First-principles data

When the (11-2) surface of RbCO2N4 in C2/c is calculated with r2SCAN, the surface energy γ is 0.15 J/m².

When Hf3NiO in Cmcm is calculated with r2SCAN, the ρ is 13.14 g/cm3, the E_hull (compound itself excluded from the hull) is -4 meV per atom, the cohesive energy is 6.68 eV/atom and the DOS at EF is 0.62 per eV per atom.

When orthorhombic PdGe is calculated with PBEsol, the average volume per atom is 15.8 A^3/atom. Experiment gives it a volume of 15.75 Å³/atom (diffraction).

We ran PBEsol on Pd3P in Pnma and found that its ρ is 10.20 g/cm3 and its DOS at EF is 0.36 per eV per atom. In experiments on Pd3P (Pnma), the density is 10.275 g/cm³ (x-ray).

When BaPt2In5 in Immm is calculated with r2SCAN, the shear modulus is 34 GPa and the E-modulus is 87 GPa.

When chalcostibite CuSbS2 is calculated with HSE06 with spin-orbit coupling, the calculated band gap Eg is 1.61 eV. As measured, it has a band gap of 1.5 eV (approximate).

When FeV3(PO4)6 in R3 is calculated with Boltzmann equation in r2SCAN+U, the coherence fraction κC/κL at 300 K (r2SCAN+U, BTE) is 45.12 % and the average frequency-normalised phonon broadening at 300 K from r2SCAN+U Boltzmann transport calculations is 3.46 %.

We ran HSE06 on tetradymite-type Bi2Te2Se in R-3m and found that its HSE06 minimum same-k energy spacing from the lowest conduction band to the next near the conduction band minimum (up to 5 eV) is 0.73 eV and its mean intralayer effective mass of electrons with the HSE06 hybrid functional is 0.159 m₀.

When VOF2 in Cc is calculated with HSE06, the thermal-conductivity-weighted median phonon mean free path at 300 K from HSE06 BTE calculations is 7.2 nm, the relative weight of the four-phonon channel in the scattering of phonons that carry heat, from HSE06-based Boltzmann transport at 300 K is 19.2 % and the κL enhancement of the isotopically pure crystal over natural abundance at 300 K in HSE06 is 0.15 %.

We ran r2SCAN on a (301) slab of Hf2ZrGe2 in P4/mbm and found that its work function φ is 3.93 eV.

We ran r2SCAN on a (011) slab of CdAu2GeS4 in Pna2_1 and found that its surface energy γ is 0.29 J/m².

We ran r2SCAN+rVV10 on In3Te in Imma and found that its total magnetic moment per atom is 0.00 μB/atom.

When Ge2TeS in P2_1/m is calculated with HSE06, the calculated band gap Eg is 0.81 eV.

We ran r2SCAN on Zr4TlC2 in Cmcm and found that its average volume per atom is 17.5 A^3/atom.

When KSn in I41/acd (temperature: 600, doping: 19) is calculated with scattering in proportion to the density of states in r2SCAN with spin-orbit coupling, the S (ne = 10¹⁹ cm⁻³, T = 600 K, τ⁻¹ ∝ DOS) is -392 μV/K and the thermoelectric power for 10¹⁹ holes/cm³ at 600 K in the DOS scattering model is 260 μV/K.

We ran r2SCAN on a (10-17) slab of Ti2C in R-3m and found that its surface energy γ is 2.16 J/m².